Calculated properties

We ran MACE-MPA-0 (machine-learned potential) on La2FeRhGe4 in Amm2, orthorhombic ((010) biaxial strain, ε = +1.5%) and found that its volume is 20.9 Å³/atom. We ran CHGNet 0.3.0 (machine-learned potential) on In5CN4 in I4/m, tetragonal ((110) biaxial strain, ε = +1.5%) and found that its volume is 13.9 Å³/atom. When Ca2FeTaO6 in P4/mmm, tetragonal is calculated with GGA-PBEsol (remark: doubtful), the volume is 11.7 Å³/atom. We ran MS-PBEl on La2Pd4Al3Si in P-4m2, tetragonal and found that its volume is 19.3 Å³/atom. We ran r²SCAN on Ge5Se7 in C2/m, monoclinic (uniaxially strained by +1% along [100]) and found that its volume is 24.4 Å³/atom. We ran PBE0 on RbCd2Zn2As3 in P-4m2, tetragonal and found that its volume is 25.2 Å³/atom. We ran GFN1-xTB (tight binding) on Nb2Se3 in P2_1/m, monoclinic ((100) biaxial strain, ε = +1.2%) and found that its volume is 18.4 Å³/atom. Measurements on unstrained Nb2Se3 (P21/m) find a volume of 20.02 Å³/atom (diffraction). When Zr3TiO8 in P-43m (+2.4% biaxial strain in the (001) plane) is calculated with r²SCAN, the volume is 11.3 Å³/atom. We ran r2SCAN+rVV10 on C10H14O4Pt in P-1 (-0.5% biaxial strain in the (001) plane) and found that its volume is 8.9 Å³/atom. When unstrained C10H14O4Pt (P-1) is measured, the volume is 9.54 Å³/atom (200 K, diffraction). When MnZn2Al6 in P-62c is calculated with r²SCAN (remark: doubtful), the volume is 15.0 Å³/atom. We ran r²SCAN on Sn7Ge5C2 in Cm, monoclinic and found that its volume is 24.7 Å³/atom. When LuMn2B6 in Immm is calculated with GGA-PBEsol, the volume is 8.6 Å³/atom. When hcp Fe in P6_3/mmc, hexagonal (uniaxially strained by +1% along [1-100]) is calculated with HSE, the volume is 9.6 Å³/atom. In experiments on unstrained Fe (Im-3m), the volume is 11.73 Å³/atom (diffraction). We ran r²SCAN on KBi2NbO6 in C2/m, monoclinic and found that its volume is 15.7 Å³/atom. When SrCa2CuSi2O8 in P-3m1, trigonal is calculated with r²SCAN, the volume is 12.0 Å³/atom. When Sc5InN6 in P2/m, monoclinic is calculated with GGA-PBEsol, the volume is 11.4 Å³/atom. We ran GGA-PBEsol on CuCr2IO6 in R3 and found that its volume is 10.5 Å³/atom. We ran GGA-PBEsol on RbMgCuTe2 in I-4m2, tetragonal (uniaxially strained by +2% along [110]) and found that its volume is 29.1 Å³/atom. We ran GAM on Pt5Cu3 in P4/mmm, tetragonal and found that its volume is 14.6 Å³/atom. When Pb2GaO3Br in P4/nmm, tetragonal (under 9 GPa pressure) is calculated with PET-OMat-S (machine-learned potential), the volume is 15.8 Å³/atom. We ran GGA-PBEsol on Cr3Co13 in Amm2, orthorhombic (remark: doubtful) and found that its volume is 10.3 Å³/atom. When Zn3Pb5S8 in Pm, monoclinic is calculated with r²SCAN, the volume is 26.7 Å³/atom. When ZrNb2Si2C5 in P3m1 (P3m1 order with 10% unlike pairs) is calculated with r²SCAN, the volume is 13.1 Å³/atom. We ran HSE06+D3 on C5H13Cl3N2Cd in P2_1, monoclinic and found that its volume is 11.5 Å³/atom. When SiO2 in I4_1/amd, tetragonal (anatase polymorph as input) is calculated with SCAN+rVV10, the volume is 8.5 Å³/atom. Experiment gives SiO2 (P3221) a volume of 12.56 Å³/atom (diffraction). When Rb2KI3Br6 in C2/m, monoclinic is calculated with GGA-PBEsol, the volume is 36.2 Å³/atom. We ran MACE-MPA-0+D3(BJ) (machine-learned potential) on AgIrS2 in P-3m1, trigonal and found that its volume is 17.3 Å³/atom. When Sr2PtH4 in I4/mmm, tetragonal is calculated with r²SCAN, the volume is 14.7 Å³/atom. When Mg2LaAs2 in P-3m1, trigonal ((0001) biaxial strain, ε = +3%) is calculated with mBEEF, the volume is 24.7 Å³/atom. We ran BEEF-vdW on UCdO4 in Cmmm, orthorhombic (uniaxially strained by +0.8% along [001]) and found that its volume is 15.0 Å³/atom. In experiments on unstrained UCdO4 (Cmmm), the volume is 14.09 Å³/atom (diffraction). When Ag4Al3 in I4mm, tetragonal is calculated with MACE-MPA-0 (machine-learned potential), the volume is 16.9 Å³/atom. We ran TM on CrPd3 in I4/mmm, tetragonal (under 2.5 GPa pressure) and found that its volume is 14.2 Å³/atom.